| Compound | Space group | System | Functional | Result | observed |
|---|---|---|---|---|---|
| CsMnI3 | P63/mmc | - | r²SCAN | lattice constant a 8.283 Å; lattice constant c 6.946 Å; density 4.575 g/cm³; mean distance to the nearest neighbour 3.155 Å | a = 8.19, c = 6.958 Å (diffraction) |
| trigonal ordered HfW0.5Mo1.5N3 | P3m1, #156 | +0.8% uniaxial strain along [0001] | r²SCAN | lattice constant a 2.918 Å; lattice constant c 17.31 Å; density 11.87 g/cm³; mean distance to the nearest neighbour 2.208 Å; shortest distance from W to its first shell of neighbours 2.196 Å; longest distance from W to its first shell of neighbours 2.205 Å | - |